First-principles data

Q: What does GGA-PBEsol give for Ge1 O8 Si2 Sn1 [C2, #5]?
A: The V/N is 15.2 Å³/atom.

Task: estimate the GGA-PBEsol result for SrCaW2O8 [I-4].
Answer: calculated largest spacing between adjacent energy levels near the Fermi level 4.085 eV and calculated energy gap between occupied and unoccupied states 4.085 eV

Task: estimate the PW91 result for Se substituting for As (site 3 of 4) in Ga3PAs2 [P3m1] (25% Se).
Answer: calculated energy gap between occupied and unoccupied states 0.000 eV

Task: estimate the HSE06@PBE result for the (10-10) surface of MgTe [P63mc] (11.8 Å film).
Answer: calculated energy gap 2.77 eV
In experiments on bulk MgTe (phase not stated), the band gap is 3.49 eV.

Q: What does PBE+D4 give for the (001) surface of Au1 Sb2 [Pa-3, #205] (13.3 Å slab)?
A: The average DOS within approximately ±0.2 eV of the Fermi level is 0.382 states/eV per atom.

Task: estimate the GGA-PBE result for a (110) film of YSc2N3 (about 9 Å thick ({100} on the underlying cubic axes), with Ga for the outermost Y).
Answer: conduction band minimum below the vacuum level 4.00 eV

Q: What does r²SCAN give for neutral aluminum on the antimony site in Al3 As2 Sb1 [P3m1, #156] (supercell of 24 atoms)?
A: The calculated largest spacing between adjacent energy levels near the Fermi level is 0.201 eV and the calculated energy gap between occupied and unoccupied states is 0.000 eV.

Q: What does HSE06 give for Pb4S3Se [R-3m]?
A: The calculated smallest direct gap is 0.734 eV.

Task: estimate the PET-OMat-S (machine-learned potential) result for Cu1 S4 Zn1 [P21/c, #14] (remark: without LO-TO splitting).
Answer: highest Γ-point phonon frequency 493 cm^-1

Task: estimate the r²SCAN+rVV10 result for a sheet of VCrP2Se8 [C2] (1 layer).
Answer: cleavage energy 0.28 J/m^2

Q: What does PET-OMat-S (machine-learned potential) give for LiFeN [P63mc]?
A: The V/N is 10.7 Å³/atom.

Q: What does GGA-PBEsol give for the (11-20) surface of C1 Ge1 Pb1 Si1 [R3m, #160] (5.7 Å slab)?
A: The calculated energy gap is 0.00 eV.

Q: What does SCAN give for C1 O4 Si1 [C2221, #20]?
A: The calculated largest spacing between adjacent energy levels near the Fermi level is 7.205 eV and the calculated energy gap between occupied and unoccupied states is 7.205 eV.

Q: What does LDA give for the (101) surface of Co1 Ni1 Si4 [P4/mmm, #123] (6.2 Å slab)?
A: The work function Φ is 5.08 eV.

Q: What does SCAN give for a sheet of In1 S1 Sb3 Se4 Te1 (remark: doubtful)?
A: The VBM depth below vacuum is 5.34 eV.

Q: What does GGA-PBE give for the (001) surface of Ni1 S1 Se1 [P21/c, #14] (11.4 Å slab)?
A: The E_surf is 0.25 J/m^2.

Task: estimate the LDA result for arsenic substituting for carbon in Al2 C1 S1 [R3m, #160] (at a (0001) biaxial strain of -2% (ordered structure's axes), site fraction 1/7).
Answer: substitution energy -0.04 eV

Task: estimate the vdW-DF-cx result for the (110) surface of Hf1 O4 Si1 [F-43m, #216] (11.6 Å slab).
Answer: calculated smallest direct gap 0.895 eV

Q: What does r²SCAN+D3(BJ) give for bismuth substituting for selenium (site 2 of 3) in In4 S1 Se3 [P3m1, #156] (Bi doping level: 8.33%) (remark: doubtful: the moment doesn't fit the electron count, so bands are partly filled on this k-mesh)?
A: The net spin magnetisation per cell is 0.778 μB and the maximum local spin moment is 0.259 μB.

Q: What does PET-OMAD-S+D3(BJ) (machine-learned potential) give for the (100) surface of Ta2O5 [Pmmn] (3.8 Å film) (remark: doubtful)?
A: The E_surf is 0.85 J/m^2.

Q: What does GGA-PBEsol give for chlorine substituting for sulfur in rhodplumsite (Rh3Pb2S2) (substituted fraction x = 1/8)?
A: The substitution energy is 0.53 eV.

Task: estimate the GGA-PBEsol result for the (010) surface of HfV3 [Cmmm] (9.2 Å film).
Answer: E_surf 1.88 J/m^2

Task: estimate the GGA-PBE result for Cu1 S3 Sc3 Se2 [P-62m, #189].
Answer: V/N 29.7 Å³/atom

Task: estimate the GGA-PBEsol result for Er substituting for Ti in Ti2SiGeO8 [Immm] (1 in 6) (remark: doubtful).
Answer: net spin magnetisation per cell 3.906 μB

Task: estimate the GGA-PBE result for the (100) surface of Mo2 W3 [C2/m, #12] (19.5 Å slab).
Answer: average DOS within approximately ±0.2 eV of the Fermi level 0.687 states/eV per atom

Q: What does LDA give for sulfur substituting for boron (site 1 of 2) in B8 Sc3 Y1 [P6/mmm, #191] (substituted fraction x = 1/16) (remark: doubtful: it includes the strain energy of another functional's geometry)?
A: The substitution energy is -0.35 eV.

Task: estimate the PW91 result for a (11-20) film of TlBiTe2 (about 11 Å thick) (remark: doubtful).
Answer: work function Φ 4.27 eV

Task: estimate the PBE+D3(BJ) result for a sheet of α-Bi2Se3 (1-layer).
Answer: calculated energy gap 0.96 eV
Experimentally, Bi2Se3 (tetradymite-type, 2 quintuple layers, R-3m) has an optical gap of 0.8 eV (few layers, film, 2 layers, optical absorption).

Q: What does LAK give for Al4 As3 Sb1 [P-43m, #215]?
A: The V/N is 25.2 Å³/atom.

Task: estimate the GGA-PBE result for the (001) surface of Au1 Ga1 [Pnma, #62] (6.5 Å slab).
Answer: E_surf 0.69 J/m^2

Task: estimate the PBE0@PBE result for the (110) surface of NaCl-type SrSe (8.8 Å slab).
Answer: conduction band minimum below the vacuum level 1.74 eV
As measured, SrSe (Fm-3m) has an electron affinity of 1.77 eV (temperature dependence of conductivity and thermionic emission).

Q: What does WC give for the (110) surface of Au1 Cd1 Mg2 [Fm-3m, #225] (7.1 Å slab) (remark: doubtful: it includes the strain energy of another functional's geometry)?
A: The E_surf is 0.77 J/m^2.